Computed values

Compound  Symmetry  System  Method  Remark  Result  experiment
body-centered tetragonal In  -  (001) face, 13.7 Å thick film  optB88-vdW  doubtful  density of electronic states g(E) within roughly 0.2 eV on either side of the Fermi level 0.503 states/eV per atom  -
MgO  Fm-3m  (110) surface, 15.0 Å film  rigid-ion Morse (force field)  -  γ_surf 2.02 J m⁻²  MgO (Fm-3m): mean surface energy = 1 J/m² (298 K, in vacuum or inert gas)
InGaO3  R32  -  HSE06@PBE  -  calculated band-gap energy 3.22 eV  InGaO3 (β-Ga2O3 type, C2/m): band gap = 3.3 eV (approximate)
cubic antiperovskite Na3OCl  -  V_O⁰ center, simulation box of 35 atoms  HSE06@PBE  doubtful  calculated largest gap near EF 2.171 eV  -
orthorhombic Bi2SO5  Aem2  H_i⁰ center, simulation box of 32 atoms  PBE+D3(BJ)  -  greatest distance moved by any host atom 1.016 Å  -
monoclinic ordered Ta0.5Nb0.5As0.5P0.5  Pc  -  SevenNet-l3i5 (machine-learned potential)  -  mean atomic volume 16.9 Å³ per atom  -
BiSbSeTe2  P1  neutral Se vacancy (next to 2 Bi and 1 Sb), 30-atom cell, from the pure elements  PBE+D3(BJ)  -  energy of formation 1.63 eV  -
tetragonal ordered CdS0.5Se0.5  P4/mmm  -  DFT-LDA  -  E_form -0.51 eV/atom  -
TaGe2  -  (0001) thin film, approximately 11 Å thick, with Si on the outermost Ge sites  GGA-PBE  -  density of electronic states g(E) within roughly 0.2 eV on either side of the Fermi level 0.669 states/eV per atom  -
cubic TaSi  Fm-3m  -  GGA-PBE  -  bulk modulus K 162 GPa  -
gamma-AgI  -  -  WC  -  mean atomic volume 33.6 Å³ per atom  volume = 34.31 Å³/atom (diffraction)
orthorhombic Sn3Ag2CdSc3  Amm2  -  SevenNet-0 (machine-learned potential)  -  Voigt–Reuss–Hill shear modulus 13.79 GPa; E_VRH 38.94 GPa; frequency of the highest optical mode at Γ in the computed cell 182.0 cm⁻¹; mixing enthalpy with respect to P-62m ScAgSn and P-62m ScCdSn -11.27 meV/atom  -
orthorhombic Al2InPAs2  Imm2  (100) face, 8.2 Å thick film  HSE06@PBE  -  electron affinity (EA) 3.79 eV  -
Ge2PBr  -  freestanding sheet  DFT-LDA  -  electron affinity (EA) 4.63 eV  -
monoclinic W2TaSi6  C2/m  -  PET-OMat-S (machine-learned potential)  without LO-TO splitting  top zone-centre optical mode 407 cm⁻¹  -
monoclinic NiCoGeSi  P21/m  (010) face, 6.5 Å thick film  GGA-PBEsol  -  density of electronic states g(E) within roughly 0.2 eV on either side of the Fermi level 0.726 states/eV per atom  -
NbTeSe  -  freestanding sheet  DFT-LDA  doubtful  vacuum work function 5.20 eV  -
Bi2SSeTe  R3m  sheet, 2 layers  PBE+D3(BJ)  -  cleaving energy 0.46 J m⁻²  -
trigonal Zr2HfN3  P-3m1  (10-10) face, 11.2 Å thick film  GGA-PBE  -  γ_surf 2.38 J m⁻²  -
Ga2CS  R3m  Cd substituting for Ga (3-fold site), 1 in 14  rSCAN  doubtful: the moment doesn't fit the electron count, so bands are partly filled on this k-mesh  calculated largest gap near EF 0.995 eV; calculated electronic gap between occupied and empty levels 0.000 eV  -
wurtzite InAs  P63mc  (10-10) surface, 11.2 Å film  r²SCAN  -  electron affinity (EA) 4.22 eV  InAs (zincblende, F-43m): electron affinity = 4.9 eV (298 K)
tetragonal WAu2S4  P-42m  -  PBE+D3(BJ)  -  E_form -0.21 eV/atom  -
monoclinic ordered Hf0.8Zr0.2Se2  C2/m  freestanding sheet, 2-layer stack  PBE+D3(BJ)  -  hole conductivity effective mass (directional harmonic mean) 0.178 m₀  -
ST12 Ge  -  (001) face, film thickness: 5.3 Å, termination: H  HSE06@PBE  -  calculated Eg (direct) 2.581 eV  -
cubic AuZr2Se4  Fd-3m  -  GGA-PBEsol  -  density 6.839 g/cc; average nearest-neighbor distance 2.567 Å; lattice parameter a 11.05 Å; average nearest-neighbor distance around Au (CN = 4) 2.516 Å  -
MgZnHF3  Cmcm  (110) surface, 13.5 Å film  GGA-PBE  -  calculated band-gap energy 5.49 eV  -
orthorhombic Mo3W2Nb  Cmm2  -  r²SCAN  -  density of electronic states g(E) within roughly 0.2 eV on either side of the Fermi level 0.459 states/eV per atom  -
tetragonal ordered Ba0.75Sr0.25SnO3  P-42m  -  GGA-PBE  -  calculated band-gap energy 0.99 eV  -
monoclinic BiSbGa2Te6  Pm  freestanding sheet, 2-layer stack  DFT-LDA  doubtful  electron affinity (EA) 4.77 eV  -
triclinic BiSb5Se3Te6  P1  Bi_Te⁰ center (site 3 of 6), 30-atom host supercell, chemical potentials taken from the elemental phases  PBE+D3(BJ)  -  energy of formation 0.43 eV  -
CuInSe2  R3m  I substituting for Se (next to 1 Cu and 3 In), 25% I  GGA-PBE  doubtful  density of electronic states g(E) within roughly 0.4 eV on either side of the Fermi level 0.428 states/eV per atom  -
orthorhombic ReMoS2Te2  Imm2  (110) face, 15.3 Å thick film  r²SCAN  doubtful: it includes the strain energy of another functional's geometry  γ_surf 0.46 J m⁻²  -